Computed values

With DFT (r2SCAN), we obtain for MgLiH3 (space group Cmcm) a cell volume per atom of 9.3 Å³ per atom. With r2SCAN+rVV10, we obtain for Bi2Ni3S2 (space group Pmmn) a ΔEf of -0.32 eV per atom. With DFT (r2SCAN), we obtain for VHfAlO6 (space group P2_12_12_1) a cell volume per atom of 9.8 Å³ per atom. With DFT (r2SCAN), we obtain for the (111) FeLiSiO4 surface (space group C222_1) (remark: may be polar) a surface formation energy of 1.13 J m⁻². Calculations on LaNdAcMnPO3Te (space group R-3m) with hybrid DFT (HSE06) yield a cell volume per atom of 21.3 Å³ per atom. Calculations on Os2Pb3O8 (space group P2) with DFT (r2SCAN) yield a net magnetic moment μ of 0.00 μB/atom. With r2SCAN+U, we obtain for CrMgF6 (space group R-3) a B0 of 28 GPa. Calculations on W3Ti (space group Fm-3m) with DFT (r2SCAN) yield a cell volume per atom of 15.8 Å³ per atom. Calculations on AlN (space group Fd-3) (start: HSE06) with G0W0@HSE06 yield a minimum direct energy gap Eg from HSE06-based G₀W₀ of 5.55 eV and a G0W0 offset of the lowest direct gap above the band gap (HSE06 starting point) of 0.20 eV. When AlN (F-43m) is measured, the smallest direct gap is 5.93 eV (film, spectroscopic ellipsometry). Calculations on double perovskite TaLa2LiO6 with an optimally tuned hybrid (PBE-based) yield an optimally tuned short-range exact-exchange fraction of 23.6 % and a spread of the Wannier function used for tuning of 1.43 Å². With DFT (r2SCAN), we obtain for VHfCuO5 (space group P-1) a crystal density of 7.34 g/cm^3 and an E_coh per atom of 6.22 eV per atom. With r2SCAN+U, we obtain for VZr2O5 (space group Cc) a crystal density of 5.16 g/cm^3 and an E_compound − E_competing phases of 98 meV per atom. Calculations on MoIn2O6 (space group C2/c) with DFT (r2SCAN) yield a crystal density of 6.46 g/cm^3, an E_compound − E_competing phases of 49 meV per atom and an E_coh per atom of 4.98 eV per atom. With r2SCAN+rVV10, we obtain for Rh2MgSb2 (space group P3m1) (no spin) a cell volume per atom of 18.7 Å³ per atom. Calculations on Sr3Cu2Tc3O10 (space group P1) with r2SCAN+U yield a largest atomic magnetic moment of 1.53 μB, a magnetization of 0.00 T and an energy gain of the FM state over the most stable alternative spin configuration of -337 meV per magnetic atom. With r2SCAN+U, we obtain for HgCuO2 (space group C2/m) a net magnetic moment μ of 0.00 μB/atom. Calculations on the (110) MgCs2Ge4 surface (space group Cmcm) with DFT (r2SCAN) (remark: may be polar) yield a surface formation energy of 0.31 J m⁻². With PBEsol+DMFT at 600 K, paramagnetic, we obtain for Fe3O5 (space group C2/c) (double counting: following, bands: pbesol, kelvin: 600) a DMFT band gap in the paramagnetic phase of 0.0 eV, a largest long-lived local moment of the paramagnet along a single axis from dynamical mean-field theory of 4.60 μB and a max. local √⟨m_z²⟩ (DMFT) of 4.64 μB. Calculations on the (112) Li4AsN3 surface (space group Ibca) with DFT (r2SCAN) yield a surface formation energy of 1.10 J m⁻². With DFT (r2SCAN), we obtain for Mn3GaN (manganese gallium nitride) (space group Pm-3m) an energy of antiparallel relative to parallel spins with identical cell and atomic positions of -108.4 meV per magnetic atom, a Δ(E_↑↓ − E_↑↑) per 1% increase in cell volume of 0.43 meV per magnetic atom, a ferromagnetic moment size normalised to that in the antiparallel configuration of 0.99 and a (V_↑↑ − V_↑↓)/V_↑↓ of 0.30 %. With r2SCAN+U, we obtain for W2LaCaO7 (space group C2/c) a largest atomic magnetic moment of 0.95 μB, a magnetization of 0.24 T and an energy gain of the FM state over the most stable alternative spin configuration of 25 meV per magnetic atom. Calculations on WMn2CdO6 (space group R3) with r2SCAN+U+rVV10 yield an elastic shear modulus of 52.7 GPa and an E of 141 GPa. With DFT (r2SCAN), we obtain for the (102) surface of Al2GeS (space group I-42d) a surface formation energy of 0.82 J m⁻². Calculations on MgB2C6 (space group Cmce) with DFT (r2SCAN) yield a net magnetic moment μ of 0.00 μB/atom.